DFT results

When TiGeO4 (space group I-4) is calculated with r²SCAN+D3(BJ)-ATM, the cell volume per atom is 19.6 Å³ per atom.
When Hf₂ZrSnS₈ (hafnium zirconium tin sulfide) (space group P1, no. 1) (at 0.5 GPa) is calculated with r²SCAN+D3(BJ), the cell volume per atom is 22.3 Å³ per atom.
We ran BLYP on Pt (platinum) (-1.2% uniaxial strain along [001]) and found that its cell volume per atom is 16.5 Å³ per atom. Experiment gives unstrained Pt (Fm-3m) a volume of 15.08 Å³/atom (diffraction).
We ran r²SCAN+D3(BJ) on C₃F₆ (space group P1̄, no. 2) (at 4 GPa) and found that its cell volume per atom is 10.3 Å³ per atom.
We ran MACE-MPA-0 (machine-learned potential) on Mn₂FeGa intermetallic (space group P4/mmm, no. 123) and found that its cell volume per atom is 12.8 Å³ per atom.
We ran GGA-PBEsol on Mn₃PtNi₄ intermetallic (space group I4/mmm, no. 139) and found that its cell volume per atom is 11.3 Å³ per atom.
When Hf₃CrN₄ (hafnium chromium nitride) (space group R3̄m, no. 166) is calculated with GGA-PBEsol, the cell volume per atom is 10.6 Å³ per atom.
We ran PET-OMAD-S (machine-learned potential) on CuIn₆Sb₂ (copper indium antimonide) (space group P6̄2m, no. 189) (P-62m order with 50% unlike pairs) and found that its cell volume per atom is 24.6 Å³ per atom.
We ran r²SCAN on Y₂SnC (yttrium tin carbide) (space group P6₃/mmc, no. 194) (-1.2% uniaxial strain along [11-20]) and found that its cell volume per atom is 22.3 Å³ per atom.
We ran GGA-PBEsol on CuAu3Ag2In4Sn2 (space group Pmm2) and found that its cell volume per atom is 21.9 Å³ per atom.
When C₆H₉N₃Te₂ (space group P2₁, no. 4) is calculated with PET-MAD-S 1.6+D3(BJ) (machine-learned potential), the cell volume per atom is 12.1 Å³ per atom.
When Ti2NbNi3Cu3Al3 (space group Imm2) is calculated with PET-MAD-S 1.6 (machine-learned potential), the cell volume per atom is 13.1 Å³ per atom.